With HSE06@PBE, we obtain for α-cristobalite SiO2 (001) (thickness t = 7.1 Å) a computed lowest direct band-gap energy E_dir of 5.443 eV. In the lab, bulk SiO2 (P42/mnm) shows an optical gap of 8.75 eV (single crystal, 290 K, optical absorption threshold).